Simulation summary

compound & space group & case & theory & remark & result & measured \\
\hline
TiBaGe & P4/nmm & -0.8% (001) biaxial strain & DFT (PBE) & - & calculated E$_{gap}$ 0.00 eV & - \\
Pd$_2$CaSi$_2$ & I4/mmm & P = 6 GPa & DFT-LDA & - & lattice parameter a 4.053 Å; lattice constant c 9.719 Å; D$_{calc}$ 6.430 g/cm³; average distance from each atom to its closest neighbor 2.498 Å; average distance from the Pd site to its 4 nearest neighbors 2.396 Å & Pd2CaSi2 (I4/mmm) at ambient pressure: a = 4.22, c = 9.77 Å \\
ordered Hf$_{0.5}$Ti$_{0.5}$N & P$\bar{3}$m1 & - & revPBE & - & density of states at the Fermi energy 0.409 states/eV per atom; average Fermi velocity 4.134 10⁵ m/s & - \\
ordered In$_{0.5}$Ga$_{0.5}$Sb & P3m1 & uniaxial strain ε = -2% along [11$\bar{2}$0] & PET-OMAD-S (machine-learned potential) & without LO-TO splitting & highest optical phonon frequency at Γ 202 cm-1 & - \\
MoO2 & Fm-3m & - & rev-vdW-DF2 & - & max. atomic spin moment m$_s$ 1.783 μ_B; E − E(Fd$\bar{3}$m) -127.2 meV per atom & - \\
Cr$_7$CaO$_{12}$ & Im$\bar{3}$ & - & r2SCAN meta-GGA & - & max. atomic spin moment m$_s$ 3.030 μ_B & - \\
PtPd$_2$Li$_2$SN$_8$ & C2/m & +1.5% shear deformation between [010] and [001] & DFT (PBE) & - & average distance from each atom to its closest neighbor 1.898 Å; shortest Pd nearest-neighbour distance 2.047 Å; distance from Pd to its farthest first-shell neighbor 2.092 Å & - \\
TiSnPb$_2$O$_6$ & P4mm & - & MACE-MPA-0 (machine-learned potential) & - & stiffness matrix element C11 223.4 GPa; stiffness matrix element C12 62.82 GPa; stiffness matrix element C13 67.90 GPa; stiffness matrix element C33 70.34 GPa; stiffness matrix element C44 -41.77 GPa & - \\
Cd$_2$SiO$_4$ (cadmium orthosilicate) & I4/mmm & - & DFT (PBE) & - & D$_{calc}$ 6.911 g/cm³; average distance from each atom to its closest neighbor 1.956 Å; lattice parameter a 3.558 Å; lattice constant c 12.03 Å; average distance from the Cd site to its 9 nearest neighbors 2.511 Å & - \\
ZrSSe & P3m1 & - & rev-vdW-DF2 & - & V/N 24.0 A^3/atom & - \\
WMoSe4 & - & sheet & DFT (PBEsol) & - & E$_{vac}$ − E$_{CBM}$ 3.82 eV & - \\
α-CsCl & Pm-3m & -0.75% biaxial strain in the (001) plane & AM05 & - & V/N 34.7 A^3/atom & unstrained CsCl (Pm-3m): volume = 34.84 Å³/atom (diffraction) \\
xenotime-type scandium phosphate & - & biaxially strained by +1% in the (001) plane, cell otherwise fixed & DFT (PBEsol) & - & average distance from each atom to its closest neighbor 1.654 Å; shortest P nearest-neighbour distance 1.549 Å; distance from P to its farthest first-shell neighbor 1.549 Å & - \\
ZnGeN2 & P-6m2 & - & PBE+D3 & - & V/N 13.2 A^3/atom & ZnGeN2 (Pna21): volume = 11.40 Å³/atom (diffraction) \\
NiPt$_2$Ru & P4/mmm & - & DFT (PBE) & - & DOS near E$_F$ (about ±0.2 eV) 1.640 states/eV per atom & - \\
MgZnO2 & P3m1 & -2% biaxial strain in the (10-10) plane & DFT (PBE) & - & lowest Γ-point phonon frequency excluding acoustic modes (imaginary reported as negative) 126.2 cm-1; mean electronic dielectric constant ε$_∞$ 3.752; directionally averaged long-wavelength refractive index 1.937 & - \\
SbTaAs$_2$Cl$_2$ & P$\bar{6}$m2 & - & PBE+D3(BJ) & - & formation enthalpy -0.21 eV atom⁻¹ & - \\
ordered Cd$_{0.5}$Zn$_{0.5}$F$_2$ & - & 2D sheet & PBE+SOC & - & calculated E$_{gap}$ 3.96 eV & - \\
ordered GaP$_{0.5}$Sb$_{0.5}$ & R3m & - & DFT (PBE) & - & lowest Γ-point phonon frequency excluding acoustic modes (imaginary reported as negative) 56.93 cm-1 & - \\
ZnGeBr$_6$ & - & 2D sheet & PET-OMAD-S (machine-learned potential) & - & lowest Γ-point phonon frequency excluding acoustic modes (imaginary reported as negative) 53.54 cm-1 & - \\
LiPbAlBi2 & Pmmm & +3.6% biaxial strain in the (001) plane & DFT-LDA & - & distance from Pb to its farthest first-shell neighbor 3.556 Å; ε$_⊥$ (normal to the (001) plane) -3.480 % & - \\
Hf3ZrO8 & Cmmm & - & r2SCAN meta-GGA & - & lattice parameter a 7.139 Å; lattice constant b 10.10 Å; lattice constant c 3.570 Å; D$_{calc}$ 9.742 g/cm³; average distance from each atom to its closest neighbor 2.180 Å & - \\
ordered Hf$_{0.5}$Ti$_{0.5}$O$_2$ & Pmn2$_1$ & biaxially strained by -3.6% in the (010) plane, cell otherwise fixed & DFT-LDA & - & calculated E$_{gap}$ 3.74 eV & Hf0.5Ti0.5O2 (orthorhombic, Pbcn): optical gap = 3.42 eV (film, annealed, indirect allowed transition, XPS Hf:Ti 0.38:0.62, optical absorption) \\
InAuNiZr$_2$ & Cmmm & - & DFT (PBE) & - & DOS near E$_F$ (about ±0.2 eV) 0.585 states/eV per atom & - \\
rock-salt sodium iodide & - & - & HSE06 hybrid DFT & - & calculated E$_{gap}$ 4.68 eV & band gap = 5.9 eV (300 K, Tl-activated scintillator) \\
W4Cr & R-3m & - & PET-OMat-S (machine-learned potential) & - & V/N 15.3 A^3/atom & - \\
CSi3 & P3m1 & - & r2SCAN meta-GGA & - & lowest Γ-point phonon frequency excluding acoustic modes (imaginary reported as negative) 103.9 cm-1 & - \\
BiHfCaSrO$_6$ & F$\bar{4}$3m & - & r2SCAN meta-GGA & - & DOS near E$_F$ (about ±0.2 eV) 0.215 states/eV per atom & - \\
Hf$_2$PbSrO$_6$ & Amm2 & uniaxial strain ε = -1.6% along [010] & PET-OMat-S+D3(BJ) (machine-learned potential) & - & energy difference ΔE with respect to the unstrained lattice 2.780 meV per atom; uniaxial stress σ (positive in tension) -4.010 GPa & - \\
BN (boron nitride) & Fmm2 & P = 1 GPa & rev-vdW-DF2 & without LO-TO splitting & highest optical phonon frequency at Γ 1347 cm-1 & BN (hexagonal, AA' stacking, P63/mmc) at ambient pressure: highest zone-centre phonon = 1367 cm⁻¹ (infrared spectroscopy) \\
Ge2SSe3 & - & sheet & rSCAN & doubtful & valence band maximum below the vacuum level 6.13 eV & - \\
PbCu$_2$GeO$_4$ & P$\bar{3}$m1 & P = 4 GPa & PET-OMAD-S (machine-learned potential) & - & V/N 13.6 A^3/atom & - \\